Calculations on tetragonal Ba₂TeH₂ [I4/mmm] with PET-MAD-S 1.6+D3(BJ) (machine-learned potential) yield a volume of 26.3 Å³/atom.
Calculations on Ag5Al2 [R-3m] with SevenNet-0 (machine-learned potential) yield a volume of 17.4 Å³/atom.
With SevenNet-0 (machine-learned potential), we obtain for KTlSe2 [I4/mcm] a volume of 31.3 Å³/atom.
Calculations on Ta3AsP2 [P-6m2] with PBEsol yield a volume of 16.0 Å³/atom.
Calculations on cubic lutetium stannate (Lu₂Sn₂O₇) [Fd3̄m] with r2SCAN yield a volume of 12.5 Å³/atom.
With PBEsol, we obtain for Mn4Pt2CuAg [C222] (remark: not the ground state) a volume of 14.1 Å³/atom.
With HSE06, we obtain for tetragonal ZnCd₄Se₅ [I4̄] a volume of 27.7 Å³/atom.
With r2SCAN, we obtain for orthorhombic Mg₃CdHf₄Bi₄ [Amm2] a volume of 24.3 Å³/atom.
With PET-MAD-S 1.6 (machine-learned potential), we obtain for rhombohedral CuAg₃Ge₄P₄S₄ [R3m] a volume of 20.9 Å³/atom.
With r2SCAN, we obtain for Cs3Ag2Cl3Br2 [I4/mmm] a volume of 37.2 Å³/atom.
Calculations on SnSe [P21/m] with r2SCAN+rVV10 yield a volume of 26.5 Å³/atom. When SnSe (Fm-3m) is measured, the volume is 27.27 Å³/atom (diffraction).
Calculations on monoclinic Ti₂Ag [P2/m] with EAM (force field) yield a volume of 17.9 Å³/atom.
With PBEsol, we obtain for VRh [P4/mmm] a volume of 13.2 Å³/atom. Measurements on it find a volume of 13.58 Å³/atom (diffraction).
Calculations on monoclinic LaScI₂Br₂ [Pm] with rVV10 yield a volume of 33.9 Å³/atom.
With r2SCAN, we obtain for hexagonal Ti₂SnN [P6₃/mmc] a volume of 14.5 Å³/atom.
Calculations on Cd3STe2 [P3m1] with Stillinger-Weber (force field) yield a volume of 30.7 Å³/atom.